Simulation summary

Compound, Space group, System, Functional, Calculated smallest direct gap [eV], observed
orthorhombic WO3, Pbcn, pressure: 6 GPa, HSE06 hybrid DFT, 2.927, "WO3 (P21/c) at ambient pressure: smallest direct gap 3.5 eV (direct optical gap, photoelectrochemical)"
Ca2Y4SO7, R3m, at the lattice parameters of Ca2In4SO7, HSE06 hybrid DFT, 4.649, -
cubic BaZrO3, Pm-3m, -1% uniaxial strain along [001], GW (G0W0 from HSE06), 5.419, "unstrained BaZrO3 (cubic perovskite, Pm-3m): smallest direct gap 4.86 eV (UV-visible transmittance)"
ScZn2BiO6, R3, -, DD-RSH-CAM, 4.103, -